Simulation summary

Compound; Symmetry; Case; Theory; Volume per atom [Å³ per atom]; lab value
Zr4C2AsSe; P-6m2; -; GGA-PBEsol; 16.0; -
Mn-Pt-Cu-Au compound Mn4Pt2CuAu; C222; -; r²SCAN; 14.6; -
barium niobium oxide (BaNb2O6); Pmma; biaxially strained by -1.2% in the (001) plane; PET-OMat-S (machine-learned potential); 14.5; unstrained BaNb2O6 (P21/c): volume = 13.86 Å³/atom (diffraction)
InAl4As4Sb; I-4m2; -; r²SCAN; 25.2; -
CsCNS; Pbcm; -; r²SCAN; 26.9; CsCNS (Pnma): volume = 26.31 Å³/atom (diffraction)
tantalum nickel silicide (TaNi3Si2); C2/m; -; HSE; 12.2; -
HfMnAu6; C2/m; +3.6% uniaxial strain along [010]; PET-OMat-S (machine-learned potential); 17.9; -
Al2GeSe; I-42d; biaxially strained by -2.4% in the (001) plane; HSE; 23.1; -
niobium vanadium chloride (NbVCl6); Fm-3m; -; GGA-PBEsol; 27.0; -
ordered TiIn0.8Ga0.2; P4/mmm; -; r²SCAN; 18.3; -
W-Re-Al compound WRe4Al; F-43m; -; vdW-DF-cx; 15.7; -
Magnéli phase Ti9O17; -; -; GGA-PBEsol; 10.4; volume = 10.45 Å³/atom (diffraction)
hafnium titanium telluride (HfTi2Te6); P-31m; biaxially strained by +1.2% in the (0001) plane; r2SCAN+D3(BJ); 28.7; -
RhRu7; Fm-3m; -; r²SCAN; 13.6; -
rubidium sodium lead antimonide (RbNaPb2Sb2); P3m1; -; r²SCAN; 36.7; -
Nb-Al compound Nb2Al; I4/mmm; -; GGA-PBEsol; 17.0; -